With DFT-HSE06, we obtain for Sn2MgAs2 [C2/m, monoclinic] an average volume per atom of 24.1 Å³ per atom.
Calculations on Bi3SnGaZn [C2, monoclinic] with r2SCAN+SOC yield an average volume per atom of 34.3 Å³ per atom.
With DFT-PBEsol, we obtain for PbSn4S2Se3 [Imm2, orthorhombic] an average volume per atom of 25.6 Å³ per atom.
Calculations on V2NbZrN4 [Pmm2, orthorhombic] with PET-OMat-S (machine-learned potential) yield an average volume per atom of 10.0 Å³ per atom.
With DFT (LDA), we obtain for Hg2CdMgS4 [Cm, monoclinic] an average volume per atom of 24.1 Å³ per atom.
Calculations on GaNbF6 [P312, trigonal] (+1.6% equibiaxial strain in (0001)) with rMS-RPBEl yield an average volume per atom of 21.6 Å³ per atom.
Calculations on LaCo2Al2B [P4/mmm] with DFT-PBEsol yield an average volume per atom of 14.8 Å³ per atom.
Calculations on Nb4Rh4SbAs3 [P-43m] with optB88-vdW yield an average volume per atom of 18.6 Å³ per atom.
With DFT-r2SCAN, we obtain for Cd2Y [P6/mmm, hexagonal] an average volume per atom of 24.3 Å³ per atom. Experiment gives Cd2Y (P-3m1) a volume of 24.09 Å³/atom (diffraction).
Calculations on SnNi [P6_3/mmc, hexagonal] (uniaxial strain ε = +0.75% along [0001]) with DFT (LDA) yield an average volume per atom of 16.4 Å³ per atom. When unstrained SnNi (P63/mmc) is measured, the volume is 18.18 Å³/atom (diffraction).
Calculations on CoCaAgH6 [F-43m, cubic] with PET-OMat-S+D3(BJ) (machine-learned potential) yield an average volume per atom of 8.3 Å³ per atom.
Calculations on HgPb4S5 [I4, tetragonal] with DFT (LDA) (remark: doubtful) yield an average volume per atom of 24.3 Å³ per atom.
With rVV10, we obtain for PtHf2S4Se2 [P3m1, trigonal] an average volume per atom of 22.7 Å³ per atom.
Calculations on HgZnSSe [P3m1] (+2% biaxial strain in the (0001) plane) with DFT-r2SCAN yield an average volume per atom of 24.8 Å³ per atom.
With DFT-HSE06, we obtain for hexagonal NiTe an average volume per atom of 17.9 Å³ per atom. In the lab, it shows a volume of 18.15 Å³/atom (diffraction).
With PET-OMat-S+D3(BJ) (machine-learned potential), we obtain for Na2RbKSe2 [P4mm, tetragonal] an average volume per atom of 29.1 Å³ per atom.
With B1WC, we obtain for BiMgRb [P4/nmm, tetragonal] (-0.75% equibiaxial strain in (110)) an average volume per atom of 34.5 Å³ per atom.
Calculations on Al3NPAs [Imm2] (at 10 GPa) with r2SCAN-L yield an average volume per atom of 15.7 Å³ per atom.
With PET-OMAD-S (machine-learned potential), we obtain for Sn8PbSi [I-4] an average volume per atom of 33.6 Å³ per atom.
Calculations on Zn4SiGeO8 [F-43m] with PET-MAD-S 1.6 (machine-learned potential) yield an average volume per atom of 10.0 Å³ per atom.
Calculations on SrAl2Te4 [I422] (-1.5% biaxial strain in the (001) plane) with rVV10 yield an average volume per atom of 33.2 Å³ per atom.
Calculations on ThLi2K2O4 [C2/m, monoclinic] (-1.5% equibiaxial strain in (001)) with PET-MAD-S 1.6 (machine-learned potential) yield an average volume per atom of 15.7 Å³ per atom.
Calculations on Ru2LaAgGe2 [P4mm, tetragonal] with DFT-r2SCAN yield an average volume per atom of 19.4 Å³ per atom.
Calculations on ZnBa3O4 [R-3c, rhombohedral] with MACE-MPA-0 (machine-learned potential) yield an average volume per atom of 19.4 Å³ per atom.
With GFN1-xTB (tight binding), we obtain for GaRh7 [Fm-3m, cubic] an average volume per atom of 13.6 Å³ per atom.
Calculations on CaLaIn4 [Imm2] (-2% uniaxial strain along [100]) with PET-MAD-S 1.6 (machine-learned potential) yield an average volume per atom of 27.1 Å³ per atom.
Calculations on CdBa2TeO6 [R-3, rhombohedral] with DFT-r2SCAN yield an average volume per atom of 14.7 Å³ per atom.
With BEEF-vdW, we obtain for AlFeMnW [F-43m, cubic] (-1% equibiaxial strain in (001)) an average volume per atom of 12.5 Å³ per atom.
Calculations on B2Al4AsSb5 [P3m1, trigonal] with r2SCAN+SOC yield an average volume per atom of 24.6 Å³ per atom.
With DFT-PBEsol, we obtain for Sn2MoHfS8 [C2/m, monoclinic] (under 1 GPa pressure) an average volume per atom of 21.7 Å³ per atom.
Calculations on Ta4Sr2Ca3Ba3O18 [P-6, hexagonal] with MACE-MPA-0 (machine-learned potential) yield an average volume per atom of 16.2 Å³ per atom.
Calculations on SrBaTe2 [R-3m, rhombohedral] with DFT-PBEsol yield an average volume per atom of 38.9 Å³ per atom.